Computed values

compound; space group; system; theory; remark; result; experiment
FeCo₄; I4/mmm; +2% [100] uniaxial strain; PBE; -; "density of states within about 0.2 eV of the Fermi level 0.931 states/eV per atom; spin polarisation near the Fermi level -65.34 %; largest spin moment on one atom 2.549 μB"; -
CoCu; Cmmm; -; vdW-DF-C09; -; volume 11.0 Å³/atom; -
ordered In₀.₇₅Ga₁.₂₅NAs; P3m1; -; PBE; -; volume 19.2 Å³/atom; -
La₂PdCoSi₄; Amm2; -; PBE; -; volume 19.2 Å³/atom; -
HfWN2; P-6m2; +1.2% uniaxial strain along [0001]; CHGNet 0.3.0 (machine-learned potential); -; "energy relative to the unstrained cell 2.090 meV/atom; uniaxial stress, positive in tension 4.887 GPa"; -
ThTi2O6; C2/c; +1% uniaxial strain along [010], other dimensions held; r²SCAN; -; static dielectric constant 36.1; -
Co₂PtNi; C2/m; biaxial ε_∥ = +1.2%, (001) plane; PBEsol; -; volume 11.9 Å³/atom; -
CoNi₃Ge₂Si₂; Pm; -; PBE; -; formation energy -0.36 eV/atom; -
MgCdZnTe₃; P3m1; ε_biax = +1% in the (0001) plane, all other strains zero; SevenNet-l3i5 (machine-learned potential); -; "energy relative to the unstrained cell 1.707 meV/atom; mean in-plane stress, positive in tension 0.803 GPa"; -
Nb; Im-3m; -; r²SCAN; -; "density of states within about 0.2 eV of the Fermi level 1.449 states/eV per atom; mean Fermi velocity 5.845 10⁵ m/s"; -
β-K₂Hg₃Ge₂S₈; -; -; HSE06@PBE; -; computed band gap 2.37 eV; band gap 2.7 eV (monoclinic)
ordered Sn₀.₂₅Si₀.₇₅; Pmma; +1.5% [010] uniaxial strain; GFN1-xTB (tight binding); -; volume 24.4 Å³/atom; -
WSSe; -; 2D form, biaxial in-plane strain ε = +0.75%; MS2; -; computed smallest direct gap 1.725 eV; -
BaCu₂Se₂; I4/mmm; -; PET-OMAD-S (machine-learned potential); -; volume 20.7 Å³/atom; volume 21.52 Å³/atom (diffraction)
ordered In₀.₈Ga₀.₂As₀.₄Sb₀.₆; Cm; biaxial ε_∥ = +1.5%, (100) plane; PBEsol; -; "energy relative to the unstrained cell 3.765 meV/atom; mean in-plane stress, positive in tension 1.291 GPa"; -
In₆Se₅S; -; 2D form; PBEsol; doubtful; ionization potential 6.07 eV; -
ZrSnS₄; -; 2D form, +0.75% in-plane uniaxial strain perpendicular to the shortest lattice vector; HSE06@PBE; -; computed band gap 1.10 eV; -
CdSn₅O₆; Pmm2; -; r²SCAN+rVV10; doubtful: it includes the strain energy of another functional's geometry; formation energy -1.37 eV/atom; -
KAsO₂ (potassium metaarsenite); R3̄m; -; RPBE; without LO-TO splitting; highest zone-center phonon 412 cm-1; -
rock-salt CdTe; Fm-3m; -; PBE; -; volume 29.0 Å³/atom; CdTe (F-43m): volume 34.01 Å³/atom (diffraction)
Pb₆SSe₅; C2/m; -; PBE; doubtful; electron effective mass 0.13 m_e; -
SrNbSbS6; P312; -; LDA; -; formation energy -0.91 eV/atom; -
GaTe (gallium monotelluride); -; 2D form, biaxial in-plane strain ε = -0.75%; r²SCAN; -; electron affinity 3.68 eV; -
Ta₅VC₃N₃; Imm2; -; PET-OMat-S (machine-learned potential); -; formation energy -0.70 eV/atom; -